DFT results

QSGW with the vertex run on inverse perovskite Ca3SnO finished: Eg (QSGW with vertex corrections) = 0.65 eV, minimum vertical gap Eg,dir at the vertex-corrected QSGW level = 0.65 eV
QSGW with the vertex run on orthorhombic BeSiN2 (Pna21) finished: Eg (QSGW with vertex corrections) = 7.85 eV, minimum vertical gap Eg,dir at the vertex-corrected QSGW level = 8.02 eV
QSGW with the vertex run on In2(CN2)3 (R-3c) finished: Eg (QSGW with vertex corrections) = 4.87 eV, minimum vertical gap Eg,dir at the vertex-corrected QSGW level = 4.87 eV
QSGW with the vertex run on cubic BaSnO3 (Pm-3m) finished: Eg (QSGW with vertex corrections) = 3.85 eV, minimum vertical gap Eg,dir at the vertex-corrected QSGW level = 4.24 eV [measured: band gap 3.1 eV (perovskite), smallest direct gap 3.1 eV (cubic perovskite, single crystal, optical transmission)]
QSGW with the vertex run on BaIr2P2 (barium iridium phosphide) (P3221) finished: Eg (QSGW with vertex corrections) = 0.39 eV, minimum vertical gap Eg,dir at the vertex-corrected QSGW level = 0.42 eV
QSGW with the vertex run on CsLiO (cesium lithium oxide) (P4/nmm) finished: Eg (QSGW with vertex corrections) = 4.81 eV, minimum vertical gap Eg,dir at the vertex-corrected QSGW level = 4.93 eV
QSGW with the vertex run on cadmium metaarsenate (P63/mcm) finished: Eg (QSGW with vertex corrections) = 6.06 eV, minimum vertical gap Eg,dir at the vertex-corrected QSGW level = 6.19 eV
QSGW with the vertex run on ilmenite-type magnesium metagermanate finished: Eg (QSGW with vertex corrections) = 7.86 eV, minimum vertical gap Eg,dir at the vertex-corrected QSGW level = 7.99 eV [measured: MgGeO3 (Pbca): optical gap 5.68 eV (polycrystal, 295 K, diffuse reflectance)]
QSGW with the vertex run on SrB2Se4 (Cccm) finished: Eg (QSGW with vertex corrections) = 3.42 eV, minimum vertical gap Eg,dir at the vertex-corrected QSGW level = 3.47 eV
QSGW with the vertex run on cation-ordered wurtzite Zn3WN4 finished: Eg (QSGW with vertex corrections) = 4.26 eV, minimum vertical gap Eg,dir at the vertex-corrected QSGW level = 4.48 eV [measured: band gap 4.0 eV (powder, diffuse reflectance)]
QSGW with the vertex run on NaTaSe2 (sodium tantalum selenide) (P63/mmc) finished: Eg (QSGW with vertex corrections) = 1.11 eV, minimum vertical gap Eg,dir at the vertex-corrected QSGW level = 1.81 eV
QSGW with the vertex run on AuAlO2 (gold aluminum oxide) (R-3m) finished: Eg (QSGW with vertex corrections) = 2.07 eV, minimum vertical gap Eg,dir at the vertex-corrected QSGW level = 3.30 eV
QSGW with the vertex run on ordered Ba0.5Ca0.5Te (R-3m) finished: Eg (QSGW with vertex corrections) = 2.95 eV, minimum vertical gap Eg,dir at the vertex-corrected QSGW level = 3.80 eV
QSGW with the vertex run on silicon diselenide (I-42d) finished: Eg (QSGW with vertex corrections) = 4.09 eV, minimum vertical gap Eg,dir at the vertex-corrected QSGW level = 4.21 eV [measured: SiSe2 (phase not stated): band gap 2.4 eV]
QSGW with the vertex run on Li2SrGeS4 (I-42m) finished: Eg (QSGW with vertex corrections) = 4.27 eV, minimum vertical gap Eg,dir at the vertex-corrected QSGW level = 4.27 eV [measured: optical gap 3.75 eV (at an unstated temperature, from the absorption edge), band gap 3.75 eV (tetragonal)]
QSGW with the vertex run on CdZnBe2Te4 (I-4) finished: Eg (QSGW with vertex corrections) = 3.34 eV, minimum vertical gap Eg,dir at the vertex-corrected QSGW level = 3.42 eV
QSGW with the vertex run on Mg4As2O (I4/mmm) finished: Eg (QSGW with vertex corrections) = 2.46 eV, minimum vertical gap Eg,dir at the vertex-corrected QSGW level = 2.83 eV
QSGW with the vertex run on ordered ScGa0.5Al0.5O3 (R3m) finished: Eg (QSGW with vertex corrections) = 6.94 eV, minimum vertical gap Eg,dir at the vertex-corrected QSGW level = 6.94 eV
QSGW with the vertex run on ordered Ba0.25Sr0.75Mg2N2 (P2/m) finished: Eg (QSGW with vertex corrections) = 3.57 eV
QSGW with the vertex run on ZnInAlSnN4 (Pc) finished: Eg (QSGW with vertex corrections) = 2.71 eV, minimum vertical gap Eg,dir at the vertex-corrected QSGW level = 2.71 eV
QSGW with the vertex run on SrLaO(OH)Se (R-3m) finished: Eg (QSGW with vertex corrections) = 4.25 eV, minimum vertical gap Eg,dir at the vertex-corrected QSGW level = 4.25 eV
QSGW with the vertex run on SrIn2Se2 (R-3m) finished: Eg (QSGW with vertex corrections) = 1.38 eV, minimum vertical gap Eg,dir at the vertex-corrected QSGW level = 1.59 eV
QSGW with the vertex run on ordered Ca2Ga2AlO7 (Cm) finished: Eg (QSGW with vertex corrections) = 7.37 eV, minimum vertical gap Eg,dir at the vertex-corrected QSGW level = 7.45 eV
QSGW with the vertex run on zinc pyroarsenate (C2/c) finished: Eg (QSGW with vertex corrections) = 6.09 eV, minimum vertical gap Eg,dir at the vertex-corrected QSGW level = 6.09 eV